Simulation summary

1. CsCl-type PtSc: PET-MAD-S 1.6 (machine-learned potential) V/N 17.7 Å³ per atom; vs measured: volume 17.45 Å³/atom (diffraction)
2. rutile rhodium dioxide: PBEsol V/N 10.2 Å³ per atom
3. In2Ni (I4/mcm): PBE V/N 19.1 Å³ per atom
4. alpha-Pd₃Nb: PET-OMAD-S (machine-learned potential) V/N 15.0 Å³ per atom; vs measured: volume 14.90 Å³/atom (diffraction)
5. GaInScN₃ (P3m1), biaxially strained by +2.25% in the (0001) plane: PBEsol V/N 11.4 Å³ per atom
6. magnesia (Fm3̄m), biaxially strained by -2.4% in the (001) plane: r²SCAN+D3(BJ) V/N 8.8 Å³ per atom; vs measured: unstrained MgO (Fm-3m): volume 9.33 Å³/atom (298 K, diffraction)
7. rhombohedral lanthanum aluminum oxide (R3̄c), pressurized to 9 GPa: SCAN V/N 10.4 Å³ per atom; vs measured: LaAlO3 (R-3c) at ambient pressure: volume 11.05 Å³/atom (diffraction)
8. NiCu3 (Pmmm): SevenNet-l3i5 (machine-learned potential) V/N 11.5 Å³ per atom